DFT results

compound, space group, functional, mean atomic volume [A^3/atom], experiment
Mn2PdAu3, Cmmm, r2SCAN, 16, -
orthorhombic Mg2CuAu8, Immm, r2SCAN, 17, -
triclinic Ba2CuFe2F14, P-1, r²SCAN+U, 14, -
tetragonal Ti2NbNi2Al5, P4/mbm, r2SCAN, 15, -
rhombohedral Sr3LuCrO6, R-3c, r²SCAN+U, 14, -
rhombohedral BaSeF6, R-3m, r2SCAN, 15, -
tetragonal Y8Sn5P, I-4, r2SCAN, 28, -
Li2SrNb2O7, Cmcm, r2SCAN, 12, volume = 11.74 Å³/atom (diffraction)